zincblende zinc sulfide (F-43m), -2.4% [110] uniaxial strain / SevenNet-l3i5 (machine-learned potential) / V/N 20 Å3/atom [experiment: unstrained ZnS (F-43m): volume = 19.84 Å³/atom (diffraction)]
WMoCuAl5 (P4/mmm), +0.8% biaxial strain in the (001) plane / PBE / lattice constant a 3.805 Å / cell length c 8.258 Å / ρ 6.643 g/cm3 / mean NN distance 2.690 Å / smallest first-neighbour distance of tungsten 2.690 Å / d_max from W to its first coordination shell 2.739 Å
Mo3TaN4 (P-3m1) / WC / electronic DOS in a window of about ±0.2 eV centered on the Fermi energy 0.369 states/eV per atom
KSbSTe (Pmm2) / LDA / computed band-gap energy 0.0 eV